formula; space group; system; measured; functional; remark; result
CsKTl₂Pb₂; P4mm, tetragonal; -; -; PBEsol; -; "C44 4.17 GPa; Hill-averaged Poisson ratio 0.306; longitudinal sound velocity vl (polycrystalline) 1.767 km s⁻¹; polycrystalline shear wave velocity 0.935 km s⁻¹; Debye temperature from elastic wave velocities 92.31 K"
LaAgOS; P4/nmm, tetragonal; -; -; GW (G0W0 from HSE06); -; theoretical minimum direct band gap 2.557 eV
AlSiTe3; C2/m; -; -; r2SCAN+rVV10; -; "ρ 4.972 g/cc; mean distance to the closest neighbouring atom 2.530 Å; lattice constant a 6.855 Å; lattice parameter b 11.88 Å; c-axis lattice parameter 7.530 Å; β (conventional cell) 107.5 °"
GeSbTe₃; P2₁/m, monoclinic; -; -; LDA; -; cell volume per atom 29.1 A^3/atom
PtPd₂NiGe₂; P4̄m2, tetragonal; -; -; PBEsol; -; incompressibility 185 GPa
RuCu₄; I4/mmm, tetragonal; -; -; PET-MAD-S 1.6 (machine-learned potential); -; cell volume per atom 12.0 A^3/atom
TaO; P4/nmm, tetragonal; +2.4% axial strain in the [001] direction; -; LDA; -; "N(E) within ~0.2 eV of EF 0.614 states/eV per atom; Fermi velocity averaged over the Fermi surface 4.141 10⁵ m/s; E(ε) − E(0) 5.091 meV per atom; axial stress under uniaxial loading (tensile positive) 5.508 GPa"
Mn₃Ni₂; P4/mmm, tetragonal; -; -; PBEsol; doubtful; "lattice constant a 2.752 Å; c-axis lattice parameter 15.29 Å; ρ 8.090 g/cc; mean distance to the closest neighbouring atom 2.470 Å"
TiGeO4; P2/c; on the lattice of SnGeO4; -; PBEsol; -; theoretical VBM–CBM gap 2.02 eV
MgVO3; Cmcm; -; -; PBEsol; doubtful; CBM effective mass 2.15 m_e
CsIrTe2; R-3m; -; -; r2SCAN; -; theoretical VBM–CBM gap 1.13 eV
Na3Ba3P2Sb; P-62m; -; -; r2SCAN; -; enthalpy of formation -1.00 eV atom⁻¹
BaSi; Cmcm, orthorhombic; -; -; MACE-MPA-0 (machine-learned potential); -; minimum optical phonon frequency ω_min at the Γ point (imaginary modes negative) 68.11 1/cm
GeO₂; Pna2₁, orthorhombic; +0.5% axial strain in the [100] direction; unstrained GeO2 (rutile, P42/mnm): band gap = 4.6 eV (single crystal, spectroscopic ellipsometry); PBEsol; -; theoretical VBM–CBM gap 3.58 eV
MgPt₂Si₂; C2/m, monoclinic; -; -; HSE06; -; minimum optical phonon frequency ω_min at the Γ point (imaginary modes negative) 102.8 1/cm
LaPdGa; P6̄m2, hexagonal; -; -; r2SCAN; -; "lattice constant a 4.471 Å; c-axis lattice parameter 3.987 Å; ρ 7.579 g/cc; mean distance to the closest neighbouring atom 2.808 Å"
HgSe; P3₂21, trigonal; -1.5% axial strain in the [11̄00] direction; -; SevenNet-l3i5 (machine-learned potential); -; minimum optical phonon frequency ω_min at the Γ point (imaginary modes negative) 18.92 1/cm
Sr2AlNbO6; Fm-3m; -; -; WC; doubtful: it includes the strain energy of another functional's geometry; enthalpy of formation -3.11 eV atom⁻¹
RbIBr₂; R3̄m, rhombohedral; -; -; AM05; -; Debye temperature from elastic wave velocities 99.00 K
Al₃PSb₂; P3m1, trigonal; +1.6% axial strain in the [0001] direction; -; r2SCAN; -; "lattice constant a 4.189 Å; c-axis lattice parameter 20.99 Å; ρ 3.700 g/cc; mean distance to the closest neighbouring atom 2.528 Å; shortest Sb–X distance (X in the first shell) 2.622 Å; longest Sb bond length in the first coordination shell 2.693 Å"
RbLiSnCl₆; P312, trigonal; -; -; PET-OMat-S+D3(BJ) (machine-learned potential); without LO-TO splitting; highest-frequency Γ mode without LO–TO splitting 313 1/cm
B₅N₄As; I4̄, tetragonal; -; -; r2SCAN; -; "ρ 4.217 g/cc; mean distance to the closest neighbouring atom 1.632 Å; lattice constant a 6.132 Å; c-axis lattice parameter 3.874 Å; average As-site bond length (4 nearest neighbors) 1.910 Å"
GaVO₄; Cmcm, orthorhombic; -; -; PBEsol; -; theoretical minimum direct band gap 3.220 eV
fcc Ag; -; -; plasma energy = 9.2 eV (Drude plasma energy); WC; -; "N(E) within ~0.2 eV of EF 0.270 states/eV per atom; Fermi velocity averaged over the Fermi surface 14.02 10⁵ m/s; direction-averaged Drude plasma frequency 9.056 eV; ⟨ρλ⟩ (orientational average) 8.543 10⁻¹⁶ Ω m²"